Computed values

compound, symmetry, system, functional, remark, result, lab value
Fe2CrCSn, P4/mmm, -, r2SCAN, doubtful, C44 19.25 GPa; atomic orbital magnetic moment (most magnetic element) 0.005 μB; ν (Hill average) 0.323; polycrystalline longitudinal sound velocity 5.128 km s⁻¹; aggregate shear-wave velocity VS 2.624 km s⁻¹; θD from elastic constants 378.4 K, -
tungsten nitride WN, P6_3mc, -, PBEsol, -, mean atomic volume 11.5 Å³/atom, WN (P-6m2): volume = 10.23 Å³/atom (diffraction)
indium selenide In3Se, I4/mmm, -, r²SCAN+SOC, doubtful: it includes the strain energy of another functional's geometry, energy per atom referenced to the Imm2 structure 122.1 meV/atom, -
Fe6GaMg intermetallic, P4/mmm, -, PBEsol+DMFT, -, maximum dynamically screened moment of a d shell in the paramagnetic state 2.099 μB; largest instantaneous d-electron local moment 2.463 μB, -
AgH2OCl, Pmma, -, PBEsol, -, E_form -0.77 eV per atom, -
Fe7Ni intermetallic, Cmmm, +3.6% biaxial strain in the (001) plane, EAM (force field), -, mean atomic volume 12.1 Å³/atom, -
C6H4N2O4, P2_1/c, at 4.5 GPa, HSE06+D3, -, theoretical band-gap energy 3.08 eV, -
CsCl-type YZn, -, -, LDA, -, electronic DOS in a window of about ±0.2 eV centered on the Fermi energy 1.165 states/eV per atom; Fermi-surface average of vF 2.774 10⁵ m/s, -
CrAsS4, C2/m, started as C2, rVV10, -, mean atomic volume 21.3 Å³/atom, -
ZrRhAgSn intermetallic, F-43m, -, PBEsol, -, E_form -0.48 eV per atom, -
cobalt iridium nickel silicide CoIr2Ni3Si6, P4mm, -, MACE-MPA-0 (machine-learned potential), -, wavenumber of the lowest-lying optical phonon at the Brillouin zone centre (negative if imaginary) 62.31 cm^-1, -
CHI3, P6_3, at 8 GPa, TASK, -, harmonic average of the effective mass of holes over crystal directions 0.479 m0, -
HfPdCo intermetallic, I4mm, -, PBEsol, -, wavenumber of the lowest-lying optical phonon at the Brillouin zone centre (negative if imaginary) 123.4 cm^-1, -
COS, R3m, at 8 GPa, r²SCAN+D3(BJ), -, mean atomic volume 14.5 Å³/atom, -
Ti3Pd5, P4/mmm, "+2.4% uniaxial strain along [100], other dimensions held", r2SCAN, -, theoretical band-gap energy 0.00 eV, -
lead mercury zinc selenide PbHg2ZnSe4, R3m, -, PBEsol, -, E_form -0.29 eV per atom, -
zirconium titanium ruthenium nitride Zr2Ti2Ru3N7, R3m, -, PBEsol, -, mean atomic volume 10.1 Å³/atom, -
CTe2, Cmce, -, rev-vdW-DF2, -, E_onset (α = 10 μm⁻¹) 0.994 eV; R(589 nm) 42.42 %; index of refraction at 589 nm 3.288; extinction coefficient κ (λ = 589 nm) 2.111; index of refraction at 193 nm 2.087; extinction coefficient κ (λ = 193 nm) 1.273, -
6R-TaSe2, R3m, -0.5% biaxial strain in the (0001) plane, HSEsol, -, electronic DOS in a window of about ±0.2 eV centered on the Fermi energy 0.481 states/eV per atom, -
lanthanum antimonide LaSb, P4/mmm, -, OFR2, -, mean atomic volume 30.1 Å³/atom, LaSb (Fm-3m): volume = 34.35 Å³/atom (diffraction)
Zr2GeC MAX phase, -, -, r2SCAN, -, mean atomic volume 16.6 Å³/atom, -
GeIn2Te4, I-4, -, revTPSS, -, effective mass of electrons 0.56 m0, -
calcium tantalum oxide CaTaO3, I4/mcm, -, r2SCAN, -, mean atomic volume 12.4 Å³/atom, -
Fe2PtNi3 intermetallic, P4/mmm, -, AM05, -, net magnetic moment μ 1.22 μB per atom, -
NbAg2 intermetallic, P6/mmm, -, MACE-MPA-0 (machine-learned potential), -, compression modulus 100 GPa, -
manganese nitride Mn2N, Pnnm, -, HSE06, -, theoretical band-gap energy 0.00 eV, -
manganese titanium chloride MnTiCl6, R-3, -, DD-RSH-CAM, -, max. atomic spin moment ms 4.670 μB, -
C6H9BrN2Se2, C2/c, on the lattice of C6H9BrN2S2, DD-RSH-CAM, -, theoretical Eg (direct) 4.863 eV, -
Sc4SSeTe4, Cm, -, evGW0@PBEsol, -, theoretical band-gap energy 1.66 eV, -
RuCo3GeSi3, R3, -1% biaxial strain in the (0001) plane, PBEsol, -, mean atomic volume 11.4 Å³/atom, -
Sr2FeO3H, Immm, -, r2SCAN, -, electronic DOS in a window of about ±0.2 eV centered on the Fermi energy 0.181 states/eV per atom; DOS spin polarization near EF 24.22 %; GH 58.75 GPa; Hill Young's modulus EH 148.9 GPa; max. atomic spin moment ms 3.299 μB; ν (Hill average) 0.267, -
Rb6O2ClBr, Cmmm, -, CAM-B3LYP, -, theoretical band-gap energy 4.66 eV, -